Simulation summary

| Compound | Symmetry | System | Method | Remark | Result | measured |
|---|---|---|---|---|---|---|
| Ga2GeO5 | No. 58 | substitutional carbon on the gallium site (C_Ga) (5-fold site), 1 out of 8 | HSE06 | - | calculated E_LUMO − E_HOMO 0.000 eV | - |
| SrNiO3(10-10) surface | No. 186 | 9.3 Å thick layer | SOGGA | - | calculated lowest direct band-gap energy E_dir 1.410 eV | - |
| BaAlBO3F2 | No. 176 | neutral oxygen vacancy defect (Vac_O), periodic cell with 48 atoms | r2SCAN | - | calculated max. energy gap near EF 4.807 eV; calculated E_LUMO − E_HOMO 4.807 eV | undoped BaAlBO3F2 (P-62c): optical gap 7.52 eV (UV absorption edge) |
| Ta3Nb3In2 | No. 107 | - | PBEsol | - | aggregate compressional wave velocity VP 4.660 km/s; transverse sound velocity vt of the polycrystalline aggregate 2.452 km/s; Debye temperature (elastic) 309.5 K | - |
| Cd3S2Se | P63mc | neutral Se vacancy, 36-atom cell, from the pure elements | HSE06 | doubtful: it includes the strain energy of another functional's geometry | E_f 3.02 eV | - |
| Pd6Au5Ag | No. 10 | - | PBEsol | - | lowest optical-branch frequency at the BZ center (negative for an imaginary mode) 66.52 cm⁻¹ | - |
| InGaPSb(010) surface | No. 8 | 10.6 Å thick layer | r2SCAN | - | ionisation energy 5.06 eV | - |
| PtNi3Si4(010) surface | No. 11 | 8.5 Å thick layer | r2SCAN+rVV10 | doubtful: it includes the strain energy of another functional's geometry | γ_surf 2.10 J/m² | - |
| ZrSnS4 | Pmn21 | Mo substituting for Sn, 1 in 4 | SevenNet-0 (machine-learned potential) | doubtful: it includes the strain energy of another functional's geometry | ΔE_sub -0.23 eV | - |
| HfZrGe2As2 | No. 99 | neutral hafnium-on-zirconium antisite defect (Hf_Zr), periodic cell with 24 atoms | HSE06 | - | density of states within about 0.4 eV of the Fermi energy 0.264 states/eV per atom | - |
| Na2HOBr(010) surface | No. 11 | 7.4 Å thick layer | HISS+SOC | - | ionisation energy 7.33 eV | - |
| Zr3SeS | No. 63 | - | PBEsol | - | transverse sound velocity vt of the polycrystalline aggregate 2.944 km/s; Debye temperature (elastic) 359.2 K | - |
| FeCo3Ga4 | No. 123 | substitutional mercury on the gallium site (Hg_Ga) (next to 4 Co and 4 Fe), 1 out of 16 | PET-OMat-S (machine-learned potential) | - | ΔE_sub 1.97 eV | - |
| Nb4CoAs | No. 124 | - | r2SCAN | - | calculated band gap Eg 0.00 eV | - |
| SrPt2In2 | No. 2 | - | r2SCAN | - | density of states within about 0.4 eV of the Fermi energy 0.452 states/eV per atom | - |
| HfSeH2 | R-3m | - | PBEsol | - | calculated lowest direct band-gap energy E_dir 0.819 eV | - |
| Fe3CoB4 | No. 8 | - | PBEsol | - | bulk elastic modulus 274 GPa | - |
| half-Heusler MgCuSb | No. 216 | neutral magnesium vacancy defect (Vac_Mg), pure-element reservoirs, 24-atom supercell | r2SCAN | - | E_f 0.96 eV | - |
| Y5SiTe5 | No. 12 | - | HSE06 | - | density of states within about 0.4 eV of the Fermi energy 0.217 states/eV per atom | - |
| NiCu2Al4 | No. 139 | - | OFR2 | - | density of states within about 0.4 eV of the Fermi energy 0.248 states/eV per atom | - |
| Zr3Ga3Al | C2/m | - | HSE06 | doubtful: it includes the strain energy of another functional's geometry | heat of formation -0.69 eV atom⁻¹ | - |
| Pb4CdSTe4 | R-3m | (11-20) surface, 4.4 Å film | r2SCAN+rVV10 | - | ionisation energy 5.06 eV | - |
| HfSn2PtSe8 | No. 8 | 2D sheet, layer count 1 | rev-vdW-DF2 | - | electron affinity 5.13 eV | - |
| Ti3VGe4Si4 | No. 5 | neutral germanium vacancy defect (Va_Ge) (next to 3 Ge, 2 Si, 2 Ti and 3 V), periodic cell with 36 atoms | r2SCAN | - | density of states within about 0.4 eV of the Fermi energy 0.413 states/eV per atom | - |